Simulation summary

At the PBE level, a (001)-oriented surface of ordered CoGe0.5Si0.5 (P21) (9.1 Å film) shows a calculated band gap of 0.00 eV.
At the PBEsol level, a (11-20)-oriented surface of RuIr (R-3m) (9.4 Å film) shows an electronic density of states near the Fermi level (within about 0.2 eV) of 1.203 states/eV per atom.
According to PBEsol, hexagonal BaCl2 has a low-frequency dielectric constant of 11.5. Measurements on BaCl2 (Pnma) find a static permittivity of 9.81 (298 K).
According to PET-OMat-S (machine-learned potential), a (010)-oriented surface of KNa2Cl3 (Immm) (14.8 Å film) has a surface energy of 0.11 J/m2.
According to PBE, ordered Mg0.5Zn0.5O (R-3m) has a calculated band gap of 2.40 eV. As measured, Mg0.5Zn0.5O (alloy, P63mc) has a band gap of 4.5 eV (film).
At the r2SCAN level, a (010)-oriented surface of Al6As4SbP (Cm) (18.4 Å film) shows a calculated direct band gap of 1.511 eV.
At the HSE06@PBE level, the (10-10) surface of MgZrN2 (R-3m) (4.7 Å film) (remark: doubtful: the step to a band edge, which was taken from another method's bands, may not hold here) shows a calculated band gap of 0.00 eV.
At the revPBE+D3(BJ) level, a (100)-oriented surface of orthorhombic ZnGeN2 (Pna21) (8.2 Å film) shows an E_vac − E_VBM of 5.41 eV.
According to PBEsol, CoNiB (Fmmm) has a lowest Γ-point phonon frequency excluding acoustic modes (imaginary reported as negative) of 147.1 cm-1.
At the PBE level, HfWN2 (P-6m2) shows a unit-cell parameter a of 3.655 Å and a cell parameter along the c axis of 4.395 Å.
At the PBE level, the (100) surface of YSc2Al2N5 (C2/m) (13.8 Å film) shows a mean NN distance of 2.040 Å, a slab thickness d between the centres of the outermost atoms of 12.56 Å and a minimum distance between any two atoms of 1.826 Å.
According to LDA, a (11-20)-oriented surface of WP (P-6m2) (8.0 Å film) has a vacuum work function of 4.95 eV.
At the PBEsol level, Ga2Te2Se (Cc) shows an E_form of -0.36 eV atom⁻¹.
At the r2SCAN level, the (101) surface of RuNiSi4 (P4/mmm) (15.9 Å film) (remark: doubtful: the cells may differ in a second way, such as a distortion that only some of them made, so their differences needn't come from the stated change) shows a minimum distance between any two atoms of 2.254 Å.
At the LDA level, Sn3SiS8 (C2/m) shows an average electron effective mass of 0.37 m_0.
According to r2SCAN, the point defect Bi_Te (site 1 of 4) in ordered CdS0.2Te0.8 (Cm) (1 in 12) has a ΔE_sub of 2.09 eV.
According to MEAM (force field), hcp Rh has an average volume per atom of 13.7 Å^3/atom. In experiments on Rh (Fm-3m), the volume is 13.75 Å³/atom (diffraction).
According to SCAN, the point defect v_Te× (site 6 of 6) in BiInSb2Te6 (Imm2) (30-atom cell) has an electronic density of states near the Fermi level (within about 0.4 eV) of 0.400 states/eV per atom.
According to PBEsol, CaSn (Cmcm) has an electronic density of states near the Fermi level (within about 0.2 eV) of 0.504 states/eV per atom.
According to PET-MAD-S 1.6 (machine-learned potential), a (010)-oriented surface of ordered W0.5Mo1.5N (Imm2) (6.4 Å film) has a surface energy of 2.28 J/m2.
At the PBE+D3(BJ) level, a two-dimensional crystal of Sn3S2Se4 (Cm) (2 layers) shows an energy of cleavage of 0.36 J/m2.
According to PBEsol, the point defect Bi_Sn (site 2 of 2) in MgZnSn2O6 (R3) (1 in 8) has a unit-cell parameter a of 5.327 Å, a cell parameter along the c axis of 14.12 Å, an average of the 6 shortest interatomic distances from the doping site of 2.243 Å and a ΔV_atom/V_atom of 1.468 %.
According to PBE, MgZn2Si3N6 (P31m) (remark: doubtful) has a low-frequency dielectric constant of 10.3.
According to r2SCAN, a (100)-oriented surface of costibite (CoSbS) (8.9 Å film) has a vacuum work function of 4.89 eV.